r2SCAN meta-GGA gives Co3WN5 (Cm) a mean atomic volume of 11 Å^3/atom.

r2SCAN meta-GGA predicts that BaV2Sb2 (barium vanadium antimonide) (Pmm2) has a mean atomic volume of 27 Å^3/atom.

r²SCAN+U gives ZrTiO3 (zirconium titanium oxide) (P2_1) a mean atomic volume of 11 Å^3/atom.

r²SCAN+U gives NiFeHfO5 (nickel iron hafnium oxide) (P2_1/c) a mean atomic volume of 10 Å^3/atom.

r²SCAN+U+rVV10 gives NiSb3O6 (P2/c) a mean atomic volume of 15 Å^3/atom.

r²SCAN+U predicts that Fe11Ti4O20 (iron titanium oxide) (C2/c) has a mean atomic volume of 11 Å^3/atom.

r²SCAN+rVV10 gives CrMn2SbS6 (Imma) a mean atomic volume of 20 Å^3/atom.

r2SCAN meta-GGA predicts that ditungsten boride (W2B) (I4_1/amd) has a mean atomic volume of 12 Å^3/atom. In experiments on W2B (I4/mcm), the volume is 12.26 Å³/atom (diffraction).

r²SCAN+U gives NiMnRuO4 (nickel manganese ruthenium oxide) (Imma) a mean atomic volume of 11 Å^3/atom.

r2SCAN meta-GGA predicts that MgNb2B2 (magnesium niobium boride) (P4/mbm) has a mean atomic volume of 12 Å^3/atom.

r²SCAN+rVV10 gives Ag2Be2SnS5 (silver beryllium tin sulfide) (C2) a mean atomic volume of 19 Å^3/atom.

r²SCAN+rVV10 predicts that Ti4CO2 (R-3m) has a mean atomic volume of 11 Å^3/atom.

r2SCAN meta-GGA gives intermetallic Li3Co5Pt8 (P4/mmm) a mean atomic volume of 13 Å^3/atom.

r2SCAN meta-GGA gives CuZr2N3 (copper zirconium nitride) (R3m) a mean atomic volume of 12 Å^3/atom.

r²SCAN+rVV10 gives CuNbSiSb (Pmmn) a mean atomic volume of 17 Å^3/atom.

r²SCAN+rVV10 gives RhVS4 (rhodium vanadium sulfide) (P2/m) a mean atomic volume of 17 Å^3/atom.

r2SCAN meta-GGA predicts that BaMnO2 (barium manganese oxide) (Imma) has a mean atomic volume of 16 Å^3/atom.

r²SCAN+U predicts that TiNb2O4 (P-1) has a mean atomic volume of 12 Å^3/atom.

r2SCAN meta-GGA predicts that ScNi3H (P63/mmc) has a mean atomic volume of 10 Å^3/atom.

DFT (PBEsol) predicts that Fe3RuAl8 (P42/mnm) has a mean atomic volume of 13 Å^3/atom.

HSE06 hybrid DFT predicts that BaSrCu2S3 (P21) has a mean atomic volume of 22 Å^3/atom.

r²SCAN+rVV10 predicts that Bi2SnTe6 (bismuth tin telluride) (P2/c) (no spin) has a mean atomic volume of 35 Å^3/atom.

r2SCAN meta-GGA predicts that Fe2Co4AlGe (R-3m) has a mean atomic volume of 11 Å^3/atom.

r2SCAN meta-GGA predicts that Ca3SnO4 (P21/m) has a mean atomic volume of 15 Å^3/atom.

r²SCAN+rVV10 predicts that TiSn2O4 (titanium tin oxide) (C2/m) has a mean atomic volume of 15 Å^3/atom.

r²SCAN+rVV10 predicts that CuAuTa2Se5 (copper gold tantalum selenide) (P2_1/m) has a mean atomic volume of 21 Å^3/atom.

r2SCAN meta-GGA gives intermetallic ScPt3Al (Cmmm) a mean atomic volume of 16 Å^3/atom.

r2SCAN meta-GGA gives Nb15Fe16Sb16 (niobium iron antimonide) (I-43m) a mean atomic volume of 18 Å^3/atom.

r²SCAN+U gives CuNi9O10 (copper nickel oxide) (P-1) a mean atomic volume of 9 Å^3/atom.

r2SCAN meta-GGA gives Al4CON2 (Pmn21) a mean atomic volume of 11 Å^3/atom.

r2SCAN meta-GGA gives RhSF (C2/m) a mean atomic volume of 16 Å^3/atom.

r2SCAN meta-GGA gives Mg2TcO4 (magnesium technetium oxide) (Imm2) a mean atomic volume of 11 Å^3/atom.